DFT results

At the PBE+D3(BJ) level, 1T-TiTe2 (space group P-3m1) (remark: without LO-TO splitting) shows a maximum zone-center phonon frequency (no LO-TO splitting) of 283 cm-1. At the PBE+D3(BJ) level, alpha-TiNBr (space group Pmmn, orthorhombic) (+1.5% biaxial strain in the (001) plane) (remark: without LO-TO splitting) shows a maximum zone-center phonon frequency (no LO-TO splitting) of 607 cm-1. According to Stillinger-Weber (force field), Cd5S2SeTe2 (space group R3m, rhombohedral) (-1.5% uniaxial strain along [0001]) (remark: without LO-TO splitting) has a maximum zone-center phonon frequency (no LO-TO splitting) of 351 cm-1. At the PET-OMat-S (machine-learned potential) level, ordered Sn0.5Si0.5O2 (space group Cmmm, orthorhombic) (+2.25% shear strain between [100] and [010]) (remark: without LO-TO splitting) shows a maximum zone-center phonon frequency (no LO-TO splitting) of 793 cm-1. At the GGA-PBEsol level, wurtzite GaN (space group P63mc, hexagonal) (+1.2% uniaxial strain along [1-100]) (remark: without LO-TO splitting) shows a maximum zone-center phonon frequency (no LO-TO splitting) of 674 cm-1. In the lab, unstrained GaN (P63mc) shows a highest zone-centre phonon of 692 cm⁻¹ (300 K, inelastic x-ray scattering). According to PET-OMat-S (machine-learned potential), ZrTaSiGe (space group Pmn21, orthorhombic) (remark: without LO-TO splitting) has a maximum zone-center phonon frequency (no LO-TO splitting) of 391 cm-1. According to GGA-PBE, In2GaSb2As (space group Imm2, orthorhombic) (remark: without LO-TO splitting) has a maximum zone-center phonon frequency (no LO-TO splitting) of 220 cm-1. At the rigid-ion Morse (force field) level, ordered Sn0.5Ge0.5O2 (space group Cmmm, orthorhombic) (remark: without LO-TO splitting) shows a maximum zone-center phonon frequency (no LO-TO splitting) of 917 cm-1. According to GFN1-xTB (tight binding), ordered Ga0.5Al0.5P (space group P-4m2, tetragonal) (+1.5% biaxial strain in the (001) plane) (remark: without LO-TO splitting) has a maximum zone-center phonon frequency (no LO-TO splitting) of 385 cm-1. At the GGA-PBEsol level, K2NaCl3 (space group P-3m1, trigonal) (+0.75% biaxial strain in the (0001) plane) (remark: without LO-TO splitting) shows a maximum zone-center phonon frequency (no LO-TO splitting) of 201 cm-1. At the PET-OMAD-S+D3(BJ) (machine-learned potential) level, In4TeSeS2 (space group P3m1) (remark: without LO-TO splitting) shows a maximum zone-center phonon frequency (no LO-TO splitting) of 263 cm-1. According to revPBE, CuAu-I ordered InGaAs2 (space group P-4m2) (remark: without LO-TO splitting) has a maximum zone-center phonon frequency (no LO-TO splitting) of 225 cm-1.